{"compound": "TiNiSb", "space_group": "F-43m", "method": "DFT-PBEsol", "V/N [Å3/atom]": 17, "lab value": "volume = 16.87 Å³/atom (diffraction)"}
{"compound": "Mo2SSe3", "space_group": "P-3m1", "system": "P-3m1 order with 20% unlike pairs", "method": "GFN1-xTB (tight binding)", "remark": "doubtful: it relaxed to a cell whose proportions differ from the given one's by over 8%", "V/N [Å3/atom]": 20}
{"compound": "AgLiCaS2", "space_group": "I-4m2", "method": "PET-OMat-S (machine-learned potential)", "V/N [Å3/atom]": 23}
{"compound": "CuSbF4", "space_group": "Cmmm", "system": "at 6 GPa", "method": "SevenNet-l3i5 (machine-learned potential)", "remark": "doubtful: it relaxed to a cell whose proportions differ from the given one's by over 8%", "V/N [Å3/atom]": 14}
{"compound": "ZrMo2ReS8", "space_group": "P3m1", "system": "biaxial ε∥ = -1.2%, (0001) plane", "method": "GFN1-xTB (tight binding)", "remark": "doubtful: it relaxed to a cell whose proportions differ from the given one's by over 8%", "V/N [Å3/atom]": 18}
{"compound": "InGaN2", "space_group": "Pna21", "method": "GFN1-xTB (tight binding)", "V/N [Å3/atom]": 15}
{"compound": "Ge3SiO8", "space_group": "Cmmm", "system": "biaxial ε∥ = +2%, (001) plane", "method": "rigid-ion Morse (force field)", "V/N [Å3/atom]": 9}
{"compound": "PbBi", "space_group": "P4/mmm", "system": "-3% biaxial strain in the (110) plane", "method": "DFT-PBE", "V/N [Å3/atom]": 32}
{"compound": "Sn2S3Te", "space_group": "C2", "method": "PET-OMAD-S (machine-learned potential)", "V/N [Å3/atom]": 30}
{"compound": "europium(II) carbonate", "space_group": "R3m", "system": "external pressure of 6 GPa", "method": "DFT-PBE", "V/N [Å3/atom]": 12}
{"compound": "Fe3PtPdNi", "space_group": "Pmm2", "method": "DFT-PBE", "V/N [Å3/atom]": 13}
{"compound": "Ba2ZrTiO6", "space_group": "P4/mmm", "system": "biaxial ε∥ = +1%, (001) plane", "method": "MACE-MPA-0+D3(BJ) (machine-learned potential)", "V/N [Å3/atom]": 14}